We ran r²SCAN on tetragonal AlZr3 (I4/mmm) and found that its volume is 21.2 Å3/atom. In experiments on AlZr3 (Pm-3m), the volume is 21.18 Å³/atom (diffraction). We ran r²SCAN on hexagonal Cu9Mg2Gd (P63/mmc) and found that its volume is 14.3 Å3/atom. When rhombohedral Sn4Cu2Pt (R-3m) is calculated with r²SCAN, the volume is 20.4 Å3/atom. When Ca3Co4O9 (P1) is calculated with r²SCAN+U, the volume is 13.2 Å3/atom. When tetragonal InZn3Ag4Ba2 (P-4m2) is calculated with r²SCAN, the volume is 24.2 Å3/atom. When orthorhombic KSb3O4Br2 (Amm2) is calculated with r²SCAN, the volume is 19.6 Å3/atom. We ran r²SCAN on trigonal Ga2Pd2ScBa (P-3m1) and found that its volume is 22.2 Å3/atom. When Ag2InGaSe4 (I-4) is calculated with r²SCAN+rVV10, the volume is 26.0 Å3/atom.